Calculated properties

CsInW2O8 (space group P-3m1, no. 164) (-2% biaxial strain in the (10-10) plane) was studied in HSE06 hybrid DFT, where its calculated bandgap equals 6.30 eV.
AlGa3P4 (space group Amm2) was studied in HSE06 hybrid DFT, where its calculated bandgap equals 1.77 eV.
Within r2SCAN meta-GGA, CuAl3 (space group Pmmn, no. 59) is found to have a calculated bandgap of 0.00 eV.
Within sX-LDA, NaAgSe (space group F-43m, no. 216) is found to have a calculated bandgap of 0.99 eV.
NiS (space group R-3m) was studied in HSEsol, where its calculated bandgap equals 0.00 eV. In the lab, NiS (hexagonal NiAs-type, low-temperature phase, P63/mmc) shows a band gap of 0.15 eV (single crystal, optical reflectivity).
Within HSE06 hybrid DFT, NaLi2LaBi2 (space group P-3m1, no. 164) is found to have a calculated bandgap of 0.48 eV.
RbAuS2 (space group P4/mbm, no. 127) was studied in DFT (PBEsol), where its calculated bandgap equals 1.15 eV.
KCa2InBr6 (space group R3) (on the lattice of KSr2InBr6) was studied in HSE06 hybrid DFT, where its calculated bandgap equals 4.66 eV.
Within r2SCAN meta-GGA, In2MnCdF6 (space group Fm-3m, no. 225) (remark: not the ground state) is found to have a calculated bandgap of 1.56 eV.
Within GW (G0W0@PBEsol), SiGe (space group P3m1, no. 156) is found to have a calculated bandgap of 0.93 eV. In the lab, Si0.5Ge0.5 (alloy, amorphous) shows an optical gap of 1.43 eV (film, hydrogenated a-Si,Ge:H, about 50 at.% Ge, magnetron sputtered, Tauc plot).
Within HSE06 hybrid DFT, LiNbO2 (space group P6_3/mmc, no. 194) (+2.4% biaxial strain in the (11-20) plane) is found to have a calculated bandgap of 2.18 eV.
Within HSE06 hybrid DFT, Cu4Zn2Sn2Se7S (space group P1, no. 1) is found to have a calculated bandgap of 0.76 eV.
Ta2ZnAl (space group I4/mmm, no. 139) (on the lattice of Ta2AuAl) was studied in SOGGA, where its calculated bandgap equals 0.00 eV.
Within DFT (PBEsol), HgZn4Se2Te3 (space group R3m, no. 160) (-2.4% uniaxial strain along [11-20]) is found to have a calculated bandgap of 0.00 eV.
Within HISS, Na2In2OSe3 (space group C2, no. 5) (on the lattice of Na2Ga2OSe3) is found to have a calculated bandgap of 2.90 eV.
CuHg2InS4 (space group Cm) (on the lattice of CuHg2InSe4) was studied in HSE06 hybrid DFT, where its calculated bandgap equals 0.44 eV.